| Compound | Symmetry | System | Method | Remark | Result | measured |
|---|---|---|---|---|---|---|
| Ba2RuO3 | Immm | - | r2SCAN+rVV10 | - | net magnetic moment 0.0 μB per atom | - |
| Ni2Th | No. 191 | - | r2SCAN meta-GGA | - | formation energy -0.4 eV per atom | - |
| Ca3MgZr4As8O32 | No. 121 | - | B3LYP | - | formation energy -2.3 eV per atom | - |
| wurtzite ZnTe | P63mc | - | DD-RSH-CAM with spin-orbit coupling | - | calculated excess of the least direct gap over the band gap by DD-RSH-CAM 0.00 eV | - |
| AlNi2Gd2 | No. 71 | - | r2SCAN+rVV10 | - | formation energy -0.5 eV per atom | - |
| TaO2Br | No. 63 | - | r2SCAN+rVV10 | no self-trapped carrier was found | electron self-trapping energy 0.00 eV | - |
| ZnNi2Sb | No. 225 | - | r2SCAN meta-GGA | - | volume 14 Å³ per atom | - |
| Zr6ON5 | No. 36 | - | r2SCAN meta-GGA | - | formation energy -2.1 eV per atom | - |
| RhNiAs | No. 129 | (1 1 1)-oriented surface, spin-restricted | r2SCAN meta-GGA | - | work function 4.9 eV | - |
| PtTe7Se32 | P1 | (210) surface | r2SCAN+rVV10 | perhaps lowered by a distortion | surface energy 0.2 J/m² | - |
| Al8Cu23Cl | No. 123 | spin-restricted | r2SCAN meta-GGA | - | formation energy -0.1 eV per atom | - |
| FeB-type HfSi | Pnma | (210) surface | r2SCAN meta-GGA | - | adsorption energy of whole H2 in r2SCAN -0.37 eV | - |
| CuGePS | Pca21 | - | derived from HSE06, and from the study of doping limits (r2SCAN, against HSE06's band edges) | - | span between the two doping limits 1.64 eV | - |
| InZn3Ni6 | No. 11 | - | DFT (PBEsol) | - | bulk modulus 174 GPa | - |
| gamma-MoNa2O4 | - | - | HSE06 hybrid DFT | - | formation energy -2.0 eV per atom | MoNa2O4 (Fd-3m): formation enthalpy -1469 kJ/mol (298 K, Barin's thermochemical tables) |
| Ra3Sb2O8 | No. 166 | - | r2SCAN meta-GGA | - | hole self-trapping energy 0.987 eV; depth of the self-trapped hole's level 2.66 eV | - |
| AlIn4AgSe8 | No. 111 | (0 0 1)-oriented surface | r2SCAN+rVV10 | may be polar | surface energy 0.4 J/m² | - |
| Ga5Pd2Sc5 | No. 71 | (1 1 4)-oriented surface | r2SCAN meta-GGA | - | surface energy 1.4 J/m² | - |
| Ni2ScGe | No. 194 | - | r2SCAN meta-GGA | - | formation energy -0.6 eV per atom | - |
| ZnCd2 | No. 225 | - | r2SCAN meta-GGA | - | density 7.50 g/cm³; energy above competing phases 64 meV/atom; cohesive energy 1.14 eV/atom; states at Fermi level 0.34 per eV per atom | - |
| Ga8Mg16SbP7N32 | No. 8 | - | r2SCANh | - | calculated band gap with spin-orbit coupling 3.70 eV; density 4.04 g/cm³; energy above competing phases 41 meV/atom | - |
| SnZnCu2S4 | No. 82 | - | r2SCAN+rVV10 | - | formation energy -0.6 eV per atom | formation enthalpy -467.6 kJ/mol |
| Sb3AsS6 | No. 26 | - | vdW-DF-cx | - | net magnetic moment 0.0 μB per atom | - |
| GaCo10B3 | No. 225 | dilute As solute | r2SCAN meta-GGA | - | heat of solution of As -0.24 eV; heat of solution of As at saturation 0.29 eV; change of volume by one atom of As -0.8 Å³ | - |